InGaAlSb3 (P3m1)
functional: PET-OMat-S (machine-learned potential)
compression modulus: 42 GPa

PdPtS2Se2, 2D sheet
functional: HSE06@PBE
calculated min. direct gap: 2.334 eV

Cu2InAlO4 (P-3m1), -1.6% biaxial strain in the (0001) plane
functional: PBE
remark: doubtful
directional harmonic mean hole mass ⟨1/mh*⟩⁻¹: 3.425 m₀

w-BN (P63mc), ε_biax = +0.75% in the (0001) plane
functional: mBJ
directional harmonic mean hole mass ⟨1/mh*⟩⁻¹: 0.720 m₀

ScInO3 (scandium indium oxide) (R3c)
functional: PBEsol
volume per atom: 12.2 Å3/atom

TaPbSe2 (tantalum lead selenide) (P-6m2), under 3 GPa pressure
functional: PBE
N(E) within ~0.2 eV of EF: 0.418 states/eV per atom
average band velocity magnitude at EF: 4.936 10⁵ m/s

AsCu3Li3P (P3m1), uniaxial strain ∥ [1-100]: -1%
functional: PBEsol
a-axis lattice constant: 4.044 angstrom
lattice constant c: 7.460 angstrom
ρ: 4.947 g cm⁻³
⟨dNN⟩: 2.398 angstrom
shortest As–neighbor distance in the first coordination shell: 2.391 angstrom
longest As–neighbour distance in the first coordination sphere: 2.733 angstrom

Cd2TeSe (P4/mmm)
functional: rev-vdW-DF2
compression modulus: 57 GPa

Li2RhGa (F-43m), on the lattice of Li2AuGa
functional: PBE
minimum optical phonon frequency ω_min at the Γ point (imaginary modes negative): 121.6 cm^-1

FOV (R-3)
functional: revTPSS
largest local magnetic moment (spin contribution): 1.850 Bohr magnetons

MoTe2 (molybdenum telluride), 2D sheet, +1% in-plane biaxial strain
functional: LDA
average electron effective mass: 0.51 m₀

intermetallic Ti3Nb2Cu5 (P3m1)
functional: r2SCAN
ρ: 7.266 g cm⁻³
⟨dNN⟩: 2.642 angstrom
a-axis lattice constant: 2.758 angstrom
lattice constant c: 22.45 angstrom
mean distance between the niobium site and the 12 closest atoms: 2.914 angstrom

HfTa2Nb2N5 (hafnium tantalum niobium nitride) (R-3m)
functional: vdW-DF-cx
heat of formation: -1.50 eV per atom

TiSe2 (titanium selenide), 2D sheet
functional: r2SCAN
N(E) within ~0.2 eV of EF: 0.179 states/eV per atom

CuAlTi2O6 (copper aluminum titanium oxide) (R3), ε_biax = +2.4% in the (0001) plane
functional: rigid-ion Morse (force field)
volume per atom: 9.9 Å3/atom

SnSi3 (tin silicide) (R3m)
functional: r2SCAN
heat of formation: 0.14 eV per atom

Pb3Se2Te (C2/m)
functional: GLLB-SC
calculated min. direct gap: 0.702 eV

HfZr3O8 (hafnium zirconium oxide) (Pmm2), ε_biax = +2% in the (100) plane, all other strains zero
functional: PBEsol
remark: doubtful
directional harmonic mean hole mass ⟨1/mh*⟩⁻¹: 1.242 m₀

Zr3Co3Ge2Si (P-6)
functional: LDA
N(E) within ~0.2 eV of EF: 0.747 states/eV per atom
spin polarization near the Fermi level: 1.54 %

VO2 (vanadium oxide) (P42/mnm), fixed SnO2 cell
functional: WC
calculated band-gap energy: 0.00 eV
expt.: unstrained VO2 (phase not stated): band gap = 0.6 eV (approximate value)

HfVS4, sheet
functional: r2SCAN+rVV10
net magnetic moment μ: 0.17 μB/atom

NiAs-type CrSb (P63/mmc)
functional: PBEsol
heat of formation: 0.15 eV per atom
expt.: formation enthalpy = -5.999 kJ/mol, or -0.03109 eV/atom (powder, 298 K, high-temperature direct synthesis calorimetry)

L12 Ni3Ti
functional: LDA
volume per atom: 10.9 Å3/atom
expt.: Ni3Ti (P63/mmc): volume = 11.67 Å³/atom (diffraction)

intermetallic PtFe5 (P-3m1), fixed PtCu5 cell
functional: PBEsol
net magnetic moment μ: 2.21 μB/atom